compound; symmetry; system; functional; result; experiment
boron sulfide; Imm2, No. 44; -; r²SCAN; electronic part of the relative permittivity at the r²SCAN level 6.61; -
scandium monosulfide; P6_3/mmc, No. 194; -; isotropic Eliashberg theory in r2SCAN; isotropic Eliashberg Tc 0.0 K; ScS (Fm-3m): superconducting temperature 4.8 K (by specific heat, on a polycrystal)
PtCo3; I4/mmm, No. 139; -; r2SCAN+Gutzwiller; "Gutzwiller mass enhancement m*/m 1.27; single-axis root-mean-square local moment of the most magnetic atom in the Gutzwiller approximation 1.44 Bohr magnetons"; -
LiBiS2; R-3m; (10-14) surface; r²SCAN; ionisation energy 4.99 eV; -
beryllium iodide; Ibam, No. 72; -; HSE06+D3; cell volume per atom 31.9 Å³ per atom; volume 34.29 Å³/atom (diffraction)
3R-CuLaO2; -; (01-12) facet; r²SCAN; ionisation energy 4.11 eV; -
SnTiCl6; R-3, No. 148; (10-11) facet; r2SCAN+rVV10; E_surf 0.19 J/m2; -
MoSe2; P63mc; -; r2SCAN+rVV10; "density ρ 6.81 g/cm^3; signed distance to the hull of all other phases (positive above) -236 meV per atom; cohesive energy (E_coh) 4.56 eV/atom"; MoSe2 (P63/mmc): density 6.9 g/cm³, cohesive energy 4.55 eV per atom (heats of formation)
Ti2Nb5B; Cmcm; -; r²SCAN; formation energy per atom -0.18 eV/atom; -
Zn4GeO6; I-42d, No. 122; -; HSE; calculated band gap 3.30 eV; -
Li2TiS3; R-3; -; r²SCAN; "elastic shear modulus 40 GPa; Young's modulus E 97 GPa"; -
GdKS2; R-3m, No. 166; gap: HSE06, wavelength: 193, period: 100, width: 30, height: 150; Meep, on r2SCAN with the gap of HSE06; "WGP extinction ratio at 193 nm 30.3 dB; transmission of the wire grid at 193 nm 29 %"; -